When WSe2 (P-6m2) (at 2 GPa) is calculated with rev-vdW-DF2, the directionally averaged hole effective mass (harmonic mean) is 0.913 mₑ. Experiment gives WSe2 (2H (Bernal-stacked) bilayer, P63/mmc) a hole mass of 0.38 m_e (few layers, 2 layers, scanning SET compressibility).
We ran rev-vdW-DF2 on SbS2 (C2/m, #12) and found that its directionally averaged hole effective mass (harmonic mean) is 0.526 mₑ.
When ordered GaTe0.5S0.5 (R3m, #160) is calculated with rev-vdW-DF2, the directionally averaged hole effective mass (harmonic mean) is 0.347 mₑ, the G_Hill is 16.57 GPa, the Hill-averaged Young's modulus is 41.61 GPa, the second-order elastic constant C11 is 77.01 GPa and the second-order elastic constant C12 is 20.75 GPa.
When the cesium indium zinc fluoride CsInZnF6 (P312, #149) is calculated with r2SCAN (remark: doubtful), the directionally averaged hole effective mass (harmonic mean) is 6.219 mₑ.
When cubic double perovskite strontium aluminum niobate (+3% (001) biaxial strain) is calculated with LMBJ (remark: doubtful), the directionally averaged hole effective mass (harmonic mean) is 1.425 mₑ.
When the cadmium bromide CdBr3 (C2, #5) is calculated with PBEsol, the directionally averaged hole effective mass (harmonic mean) is 1.929 mₑ, the G_Hill is 2.13 GPa, the Hill-averaged Young's modulus is 5.32 GPa, the ν (Hill average) is 0.247 and the polycrystalline longitudinal sound velocity is 1.235 km/s.
We ran r2SCAN on lutetium tribromide (P63/m, #176) (remark: doubtful) and found that its directionally averaged hole effective mass (harmonic mean) is 0.704 mₑ.
We ran GLLB-SC on HgTl2PbBr4 (C2/m) (-1.5% biaxial strain in the (100) plane, other dimensions held) and found that its directionally averaged hole effective mass (harmonic mean) is 0.539 mₑ.
When C5H4N2O2 (P21/m, #11) is calculated with LDA (remark: doubtful), the directionally averaged hole effective mass (harmonic mean) is 7.764 mₑ.
We ran WC on the lithium zirconium sulfide Li4ZrS4 (I-42m, #121) and found that its directionally averaged hole effective mass (harmonic mean) is 1.484 mₑ, its G_Hill is 11.88 GPa, its Hill-averaged Young's modulus is 30.60 GPa, its second-order elastic constant C11 is 58.06 GPa and its second-order elastic constant C12 is 12.86 GPa.
We ran PBEsol+SOC on Gd2CN2O2 (P-3m1) (+1.5% biaxial strain in the (0001) plane) and found that its directionally averaged hole effective mass (harmonic mean) is 3.265 mₑ, its maximum atom-resolved spin moment is 6.739 μB and its max. abs. orbital moment on a single atom is 0.015 μB.
When β-stannous sulfide (Cmcm, #63) (+2% (010) biaxial strain) is calculated with r2SCAN, the directionally averaged hole effective mass (harmonic mean) is 0.151 mₑ, the E(ε) − E(0) is 6.906 meV/atom and the average of the two in-plane principal stresses (tension taken as positive) is 2.207 GPa. Experimentally, unstrained SnS (orthorhombic, Pnma) has a hole mass of 0.95 m_e (density-of-states).